Computed values

MgCd$_{2}$HgSe$_{4}$ (space group Pmm2, No. 25), [010] axis strained uniaxially by -1.5% by PBE (remark: doubtful) → directionally averaged hole effective mass (harmonic mean) 0.578 m_0
Hf$_{3}$Si$_{3}$N$_{8}$ (space group Imm2, No. 44), external pressure of 16 GPa by PBEsol (remark: doubtful) → directionally averaged hole effective mass (harmonic mean) 2.824 m_0
CdTeMoO$_{6}$ (space group P$\bar{4}$2$_{1}$m, No. 113), -1.5% isotropic strain within the (001) plane by rev-vdW-DF2 → directionally averaged hole effective mass (harmonic mean) 1.808 m_0, E(ε) − E(0) 3.875 meV atom⁻¹, average of the two in-plane principal stresses (tension taken as positive) -2.740 GPa
ScInO3 (space group Cm) by r2SCAN → directionally averaged hole effective mass (harmonic mean) 2.977 m_0
Sr$_{2}$ZrTiO$_{6}$ (space group P4/mcc, No. 124) by RPBE+U (remark: doubtful) → directionally averaged hole effective mass (harmonic mean) 2.212 m_0
BaCaZr$_{2}$O$_{6}$ (space group Amm2, No. 38) by TPSS (remark: doubtful) → directionally averaged hole effective mass (harmonic mean) 1.805 m_0
InGaAl2N4 (space group Pm) by GLLB-SC → directionally averaged hole effective mass (harmonic mean) 0.652 m_0
ordered Ge$_{0.125}$Si$_{0.875}$ (space group R3m, No. 160), +1% isotropic strain within the (0001) plane by GFN1-xTB (tight binding) → directionally averaged hole effective mass (harmonic mean) 0.297 m_0, E(ε) − E(0) 2.418 meV atom⁻¹, average of the two in-plane principal stresses (tension taken as positive) 1.704 GPa
Ba2SrO3 (space group P-3m1) by PBEsol → directionally averaged hole effective mass (harmonic mean) 1.494 m_0, modulus of rigidity (Hill average) 46.73 GPa, aggregate Young's modulus Y (VRH) 118.0 GPa, elastic modulus C$_{11}$ 140.5 GPa, elastic modulus C$_{12}$ 50.48 GPa
orthorhombic germanium monosulfide (space group Pnma, No. 62) by LDA → directionally averaged hole effective mass (harmonic mean) 0.520 m_0 [experimental value: hole mass = 1.59 m_e (orthorhombic layered, along b, 77 K, ARPES)]
ScBi$_{2}$FeO$_{6}$ (space group R3, No. 146), -2% isotropic strain within the (0001) plane by PBE (remark: doubtful) → directionally averaged hole effective mass (harmonic mean) 3.138 m_0
Ge$_{4}$N$_{4}$OS (space group Cm, No. 8), [010] axis strained uniaxially by +2% by LDA (remark: doubtful) → directionally averaged hole effective mass (harmonic mean) 2.140 m_0
ordered In$_{0.375}$Ga$_{0.625}$Se, ultrathin sheet, in-plane strain: -2%, biaxial by LDA → directionally averaged hole effective mass (harmonic mean) 1.604 m_0, E(ε) − E(0) 7.639 meV atom⁻¹, mean in-plane 2D stress (positive = tensile) -1.952 N/m
Sc$_{2}$GaAlO$_{6}$ (space group P$\bar{6}$m2, No. 187) by PBE → directionally averaged hole effective mass (harmonic mean) 1.162 m_0
GeBiSbTe4 (space group R-3m, No. 166), at 2 GPa by rVV10 → directionally averaged hole effective mass (harmonic mean) 0.045 m_0
příbramite (copper antimony diselenide) (space group Pnma, No. 62), -1.5% isotropic strain within the (001) plane by r2SCAN → directionally averaged hole effective mass (harmonic mean) 1.053 m_0, E(ε) − E(0) 3.153 meV atom⁻¹, average of the two in-plane principal stresses (tension taken as positive) -1.324 GPa
ScGa$_{2}$AlSe$_{6}$ (space group R3, No. 146) by PBE → directionally averaged hole effective mass (harmonic mean) 0.824 m_0
B$_{2}$NP (space group P3m1, No. 156) by PBE → directionally averaged hole effective mass (harmonic mean) 0.327 m_0
MgCdGeSiO$_{6}$ (space group R3, No. 146) by mBJ → directionally averaged hole effective mass (harmonic mean) 2.207 m_0
Sr$_{2}$TiSnO$_{6}$ (space group Amm2, No. 38), using the Ba$_{2}$TiSnO$_{6}$ cell parameters by r2SCAN → directionally averaged hole effective mass (harmonic mean) 1.216 m_0
cadmium metasilicate (space group Pmn2$_{1}$, No. 31) by PBE (remark: doubtful) → directionally averaged hole effective mass (harmonic mean) 2.762 m_0
Cu$_{2}$MgSi$_{2}$O$_{6}$ (space group R$\bar{3}$, No. 148) by PBE+D4 (remark: doubtful) → directionally averaged hole effective mass (harmonic mean) 4.059 m_0
ordered W$_{0.5}$Mo$_{0.5}$Se$_{2}$ (space group P$\bar{6}$m2, No. 187), +2% (0001) biaxial strain, out-of-plane dimension fixed by GLLB-SC → directionally averaged hole effective mass (harmonic mean) 0.853 m_0
GeSiO4 (space group I-4) by PBEsol (remark: doubtful) → directionally averaged hole effective mass (harmonic mean) 5.033 m_0